Q: What does r2SCAN+rVV10 give for YAsO3 (space group C2/c)?
A: The bulk modulus is 107 GPa.

Task: estimate the r2SCAN+U result for ordered Hf$_{0.8}$Ti$_{0.2}$O (space group P31m).
Answer: bulk modulus 209 GPa

Task: estimate the r2SCAN+rVV10 result for Hf$_{2}$Co$_{2}$SnTe (space group P$\bar{4}$m2).
Answer: bulk modulus 152 GPa

Q: What does r2SCAN+U give for V$_{2}$SiO$_{4}$ (space group Pmma)?
A: The bulk modulus is 163 GPa.

Q: What does r²SCAN give for CsCu$_{3}$O$_{2}$ (space group P$\bar{3}$m1)?
A: The bulk modulus is 21 GPa.

Task: estimate the r²SCAN result for Co$_{2}$Sn$_{3}$Te$_{3}$ (space group R$\bar{3}$).
Answer: bulk modulus 78 GPa

Task: estimate the r²SCAN result for Ac$_{2}$CTe (space group R$\bar{3}$m).
Answer: bulk modulus 66 GPa

Q: What does r2SCAN+U give for Cu$_{2}$MoO$_{4}$ (space group C2/c)?
A: The bulk modulus is 64 GPa.

Q: What does r2SCAN+D4 give for Nb$_{2}$V (space group P$\bar{3}$m1)?
A: The bulk modulus is 148 GPa.

Task: estimate the r²SCAN result for CoAsS (space group Pmn2$_{1}$).
Answer: bulk modulus 141 GPa

Q: What does r²SCAN give for Nb$_{2}$Cr$_{2}$C$_{3}$ (space group C2/m)?
A: The bulk modulus is 229 GPa.

Measurements on CrB4 (Pnnm) find a bulk modulus of 230 GPa (powder, high-pressure X-ray diffraction).
Q: What does r²SCAN give for oP10-CrB$_{4}$?
A: The bulk modulus is 282 GPa.

Task: estimate the GGA-PBEsol result for Ru2Ir2BeSi2 (space group Pnma).
Answer: bulk modulus 285 GPa

Task: estimate the r²SCAN result for Li4Ta3NbO12 (space group R3).
Answer: bulk modulus 129 GPa

Task: estimate the r2SCAN+rVV10 result for ordered In$_{0.25}$Al$_{0.75}$As (space group I$\bar{4}$2m).
Answer: bulk modulus 73 GPa

Q: What does r²SCAN give for InGaTeSe (space group R3m)?
A: The bulk modulus is 19 GPa.

Q: What does r2SCAN+U give for Na$_{8}$SrCaFe$_{6}$(PO$_{4}$)$_{8}$ (space group P$\bar{1}$)?
A: The bulk modulus is 78 GPa.

Q: What does r2SCAN+rVV10 give for RbMnP (space group P4/nmm)?
A: The bulk modulus is 29 GPa.

Q: What does r2SCAN+U give for KHf2V3O12 (space group R-3c)?
A: The bulk modulus is 93 GPa.

Q: What does r²SCAN give for Li5Sr2Mg2O2F9 (space group P4mm)?
A: The bulk modulus is 84 GPa.

Measurements on AlBO3 (R-3c) find a bulk modulus of 207.2 GPa (synchrotron powder XRD in a diamond anvil cell at room temperature).
Q: What does r²SCAN give for AlBO$_{3}$ (space group C2/m)?
A: The bulk modulus is 256 GPa.

Q: What does r²SCAN give for ZnVN$_{2}$ (space group I$\bar{4}$2d)?
A: The bulk modulus is 179 GPa.

Task: estimate the r²SCAN result for stannite-type Cu₂HgSnTe₄.
Answer: bulk modulus 49 GPa

Task: estimate the r2SCAN+rVV10 result for Nb$_{3}$TeI$_{3}$Cl$_{4}$ (space group P3m1).
Answer: bulk modulus 26 GPa